Computed values

- AlNbO4 (space group P2/c): PBEsol average volume per atom 10.0 Å³/atom
- Cs2K2Mg4Bi3Sb (space group I4mm): r²SCAN average volume per atom 36.5 Å³/atom
- rhombohedral ScLiS2 (space group R-3m, rhombohedral): PET-OMAD-S (machine-learned potential) average volume per atom 22.0 Å³/atom
- 2H-WSe2: rVV10 average volume per atom 21.5 Å³/atom [measured: volume 20.15 Å³/atom (diffraction)]
- tetragonal Zr4PtNi (space group P4/mmm, tetragonal): MACE-MPA-0 (machine-learned potential) average volume per atom 19.4 Å³/atom
- rhombohedral KAsTe2 (space group R3m, rhombohedral): TPSS average volume per atom 32.9 Å³/atom
- rhombohedral MnRh2In (space group R-3m, rhombohedral): HSE06 average volume per atom 15.4 Å³/atom
- In2B3As2Sb3 (space group Imm2): LDA average volume per atom 21.1 Å³/atom
- trigonal ordered Mg0.25Cd0.75S0.75Se0.25 (space group P3m1, trigonal), pressurized to 1 GPa: PET-MAD-S 1.6 (machine-learned potential) average volume per atom 25.1 Å³/atom
- ZrHfIr6 (space group P4/mmm): r²SCAN average volume per atom 15.4 Å³/atom
- MgAg2SnTe4 (space group I-4), -1.2% uniaxial strain along [100]: r²SCAN average volume per atom 33.6 Å³/atom
- trigonal RuIr2Si2 (space group P-3m1, trigonal): r²SCAN average volume per atom 14.0 Å³/atom
- orthorhombic W3ZnCd2Al6 (space group Fmmm, orthorhombic): PBEsol (remark: doubtful: it relaxed to a cell whose proportions differ from the given one's by over 8%) average volume per atom 15.6 Å³/atom
- trigonal Al3P2Sb (space group P3m1, trigonal), uniaxially strained by -1.6% along [11-20]: mBEEF average volume per atom 22.9 Å³/atom
- orthorhombic ScAlB4 (space group Pmmm, orthorhombic): r²SCAN average volume per atom 9.2 Å³/atom
- TaMnIrAl (space group F-43m), +0.75% uniaxial strain along [111]: PBEsol average volume per atom 14.0 Å³/atom